{"compound": "tetragonal ZnHfN2", "space_group": "I41/amd", "method": "GGA-PBEsol", "computed E_gap [eV]": 1.07}
{"compound": "monoclinic Cs2AuAlH6", "space_group": "Cm", "system": "in the unit cell of Cs2AuGaH6", "method": "HSE", "remark": "doubtful: it relaxed to a cell whose proportions differ from the given one's by over 8%", "computed E_gap [eV]": 4.87}
{"compound": "rhombohedral YInSe2", "space_group": "R-3m", "method": "mTASK", "computed E_gap [eV]": 1.55}
{"compound": "delafossite CuGaO2", "space_group": "R-3m", "method": "r2SCAN+D3(BJ)-ATM", "computed E_gap [eV]": 1.33, "measured": "band gap 2.55 eV (powder, optical absorption)"}
{"compound": "AuF2", "space_group": "Cmce", "system": "+1% uniaxial strain along [001]", "method": "LDA (VWN)", "computed E_gap [eV]": 0.00}
{"compound": "tetragonal barium triselenide", "space_group": "P-421m", "system": "ε = +3.6% along [100], all other strain components zero", "method": "sX-LDA", "computed E_gap [eV]": 1.40, "measured": "unstrained BaSe3 (P-421m): band gap 1.6 eV (powder, optical absorption edge)"}
{"compound": "monoclinic ordered In0.25Ga0.25Al0.5P0.5Sb0.5", "space_group": "Pm", "method": "AM05", "computed E_gap [eV]": 0.19}
{"compound": "trigonal W2CrSe4Te2", "space_group": "P3m1", "method": "PBEsol+SOC", "remark": "not the ground state; doubtful", "computed E_gap [eV]": 0.60}
{"compound": "hexagonal Zr6CoIn2", "space_group": "P-62m", "method": "PBEsol+DMFT", "computed E_gap [eV]": 0.00}
{"compound": "monoclinic ordered Mg0.5Zn0.25Cd0.25Se", "space_group": "Cm", "system": "(010) in-plane biaxial strain of +3%", "method": "HSE", "computed E_gap [eV]": 2.25}
{"compound": "Cd3IrAu2", "space_group": "P4/mmm", "method": "HSE", "computed E_gap [eV]": 0.00}
{"compound": "tetragonal tantalum phosphide", "space_group": "I41md", "system": "ε = -3.6% along [001], all other strain components zero", "method": "r²SCAN", "computed E_gap [eV]": 0.00, "measured": "unstrained TaP (I41md): band gap 0 eV (metallic, no gap)"}
{"compound": "stannite-type silver zinc tin sulfide", "method": "r²SCAN", "computed E_gap [eV]": 0.67}
{"compound": "tetragonal Li2ZnGeTe4", "space_group": "I-4", "method": "HISS+SOC", "computed E_gap [eV]": 1.79}
{"compound": "trigonal ordered Hf0.5Ti0.5SeTe", "space_group": "P3m1", "system": "(0001) in-plane biaxial strain of +2%", "method": "r2SCAN+rVV10", "computed E_gap [eV]": 0.00}
{"compound": "orthorhombic Ag4Al3", "space_group": "Immm", "system": "+2% (001) biaxial strain, out-of-plane dimension fixed", "method": "DFT-LDA", "computed E_gap [eV]": 0.00}
{"compound": "hexagonal Cu6MgAl", "space_group": "P-6m2", "system": "in the unit cell of Cu6ZnAl", "method": "HSE", "computed E_gap [eV]": 0.00}
{"compound": "tetragonal MgNb2Ni3", "space_group": "P4/mmm", "system": "(001) in-plane biaxial strain of +0.8%", "method": "HSE", "computed E_gap [eV]": 0.00}
{"compound": "monoclinic SbNTe", "space_group": "P21/c", "system": "+3% (001) biaxial strain, out-of-plane dimension fixed", "method": "HSE06+D3(BJ)", "remark": "doubtful: the cell isn't fully relaxed", "computed E_gap [eV]": 1.27}
{"compound": "orthorhombic SrCuZn2Ga", "space_group": "Imm2", "method": "HSE12+SOC", "computed E_gap [eV]": 0.00}
{"compound": "rhombohedral CsRb2BiF6", "space_group": "R3", "system": "(0001) in-plane biaxial strain of +0.5%", "method": "HSEsol", "computed E_gap [eV]": 6.18}
{"compound": "cubic ordered Mg0.25Cd0.75", "space_group": "Pm-3m", "system": "in the unit cell of MgIn3", "method": "HSE", "computed E_gap [eV]": 0.00, "measured": "unstrained Mg0.25Cd0.75 (DO_19, P63/mmc): band gap 0 eV (a metal, no gap)"}
{"compound": "rhombohedral Sr2Al3Ge", "space_group": "R-3m", "method": "HSE12s", "computed E_gap [eV]": 0.00}
{"compound": "cubic NbMn4Al", "space_group": "F-43m", "method": "rSCAN", "computed E_gap [eV]": 0.00}
{"compound": "Ba3SrPt4Ni4", "space_group": "Pmm2", "method": "DFT-LDA", "computed E_gap [eV]": 0.00}
{"compound": "monoclinic ordered PbZnS0.5Te1.5", "space_group": "Pm", "method": "r2SCAN+rVV10", "computed E_gap [eV]": 0.82}
{"compound": "ZrGe2O6", "space_group": "P-31m", "method": "r²SCAN", "computed E_gap [eV]": 4.14}
{"compound": "trigonal NaPbIrH6", "space_group": "P3m1", "method": "r²SCAN", "computed E_gap [eV]": 2.42}
{"compound": "monoclinic Ag2CdSiSTe3", "space_group": "Cm", "method": "r2SCAN+SOC", "computed E_gap [eV]": 0.62}
{"compound": "tetragonal Cu4TiTe4", "space_group": "I-42m", "system": "external pressure of 8 GPa", "method": "DSH", "computed E_gap [eV]": 1.65}
{"compound": "rhombohedral ordered In0.625Al0.375P", "space_group": "R3m", "method": "HSE", "computed E_gap [eV]": 1.93}
{"compound": "rhombohedral CdB2SiO6", "space_group": "R-3", "system": "in the unit cell of CdB2GeO6", "method": "mBJ", "computed E_gap [eV]": 5.90}